First-principles data

## Fe2CoNi (space group Pmmm)
LDA results
longest Fe bond length in the first coordination shell: 2.473 Å

## SiSn (space group P3m1, no. 156)
MACE-MPA-0 (machine-learned potential) results
mean atomic volume: 27.5 Å3/atom

## hexagonal WC (space group P-6m2, no. 187), -0.5% (0001) biaxial strain
PBEsol results
near-Fermi-level density of states (DOS, window half-width ≈ 0.2 eV): 0.141 states/eV per atom
E_strained − E_unstrained: 1.721 meV per atom
mean in-plane stress (negative in compression): -4.675 GPa

## CdFe2O4 (space group I41/amd), -1% biaxial strain in the (001) plane
PBEsol results
εzz (z normal to the (001) plane): 1.347 %

## FeAu2Ni (space group P4/mmm)
PET-OMat-S (machine-learned potential) results
remark: not the ground state
K0: 148 GPa

## K₄PBr (space group R-3m, no. 166)
PBEsol results
modulus of rigidity (Hill average): 6.13 GPa
VRH Young's modulus: 15.45 GPa
c11: 23.06 GPa
c12: 8.49 GPa
c13: 6.36 GPa
c33: 13.12 GPa

## L12 PdFe₃ (space group Pm-3m, no. 221), ISPIN = 1
PBE results
mean atomic volume: 11.6 Å3/atom
expt.: PdFe3 (Pm-3m): volume 13.91 Å³/atom (diffraction)

## MoHfO₄ (space group P2₁, no. 4)
TPSS results
remark: doubtful: it includes the strain energy of another functional's geometry
formation enthalpy: -2.60 eV atom⁻¹

## Ni₃Co₄Mn (space group P-4m2, no. 115)
r2SCAN results
net magnetic moment μ: 1.58 Bohr magnetons per atom

## Zr₂SrBaO₆ (space group Amm2, no. 38), under uniaxial strain of -1.2% in the [001] direction
SevenNet-0 (machine-learned potential) results
E_strained − E_unstrained: 1.258 meV per atom
uniaxial stress (tension positive): -2.235 GPa

## Ga₃AsP₂O₁₂ (space group C2, no. 5), -1.6% (001) biaxial strain
HSE06@PBE results
calculated VBM–CBM gap: 5.83 eV

## MgBrI (space group P3m1, no. 156), under uniaxial strain of +1.6% in the [11-20] direction
HSE06@PBE results
calculated lowest direct bandgap: 4.144 eV

## TiZrPb₂O₆ (space group P4mm, no. 99), -1% (001) biaxial strain
mBJ results
calculated VBM–CBM gap: 3.08 eV

## Zr₂InRbO₆ (space group I-42m, no. 121)
revTPSS results
remark: doubtful: it includes the strain energy of another functional's geometry
formation enthalpy: -2.56 eV atom⁻¹

## Ti₃SnSe₈ (space group P-4, no. 81)
PBEsol results
electron effective mass: 1.02 m0

## TaMo (space group Pm-3m), +5.4% shear strain between [001] and [110]
PBE results
near-Fermi-level density of states (DOS, window half-width ≈ 0.2 eV): 0.632 states/eV per atom
mean magnitude of the group velocity on the Fermi surface: 7.441 10⁵ m/s
shear component of the stress tensor: 3.832 GPa

## BaTiO3 (space group Amm2)
PBEsol results
longest O bond length in the first coordination shell: 1.988 Å

## KLaNb2O6 (space group P4/mmm)
optB86b-vdW results
near-Fermi-level density of states (DOS, window half-width ≈ 0.2 eV): 0.296 states/eV per atom

## GaIn₂As₂Sb (space group P-3m1, no. 164), -0.8% (0001) biaxial strain
PBE results
mean atomic volume: 23.9 Å3/atom

## Sn₂HfS₅Se (space group P3m1, no. 156)
PBE+D3(BJ) results
mean atomic volume: 22.8 Å3/atom

## MnCdLiF₆ (space group C2/c, no. 15)
PBE+U results
net magnetic moment μ: 0.44 Bohr magnetons per atom

## YGa2AlN4 (space group I-4m2)
PBE results
mean atomic volume: 11.1 Å3/atom

## rutile TiO₂ (space group P4₂/mnm, no. 136)
PBE results
remark: without LO-TO splitting
top zone-centre optical mode: 769 1/cm
expt.: highest zone-centre phonon 826 cm⁻¹ (rutile, B2g, highest Raman-active mode)

## WMo3SSe7, sheet
LAK results
hole effective mass mh* harmonically averaged over directions: 0.545 m0

## RuYSr₂O₆ (space group R-3, no. 148)
PBEsol results
largest atomic spin magnetic moment: 1.765 μB
expt.: RuYSr2O6 (P21/c): ordered moment 1.96 μB (powder, for Ru, neutron diffraction)

## MoSnO₄F₂ (space group Pmmm, no. 47), under an applied pressure of 2 GPa
PBE results
lattice parameter a: 3.829 Å
b-axis length: 4.114 Å
lattice parameter c: 7.807 Å
ρ: 4.275 g/cm³
mean nearest-neighbour distance: 1.911 Å
shortest bond length from F to its first coordination sphere: 2.057 Å

## Ge₂SeS (space group Pmc2₁, no. 26), +2.4% (001) biaxial strain
LDA results
calculated lowest direct bandgap: 1.158 eV
expt.: unstrained Ge2SeS (alloy, Pnma): smallest direct gap 1.38 eV (polarised absorption and photoreflectance)

## CdSnSe₂ (space group R-3m, no. 166), using the SnHgSe₂ cell parameters
PBEsol results
mean nearest-neighbour distance: 2.865 Å
average of the 6 shortest interatomic distances from the Cd site: 2.833 Å

## V₂ZrHfO₈ (space group Pm, no. 6)
PET-OMat-S (machine-learned potential) results
K0: 65 GPa

## LaSi₆ (space group Cmcm, no. 63)
PET-OMat-S (machine-learned potential) results
min. optical phonon freq. at Γ (imag. as negative): 38.19 1/cm

## Bi₃Se₄ (space group R-3m, no. 166), +1.6% strain along [1-100], no Poisson relaxation
LDA results
remark: doubtful
E_strained − E_unstrained: 1.442 meV per atom

## ZnPtGd (space group Pnma, no. 62)
PBE+U results
net magnetic moment μ: 0.00 Bohr magnetons per atom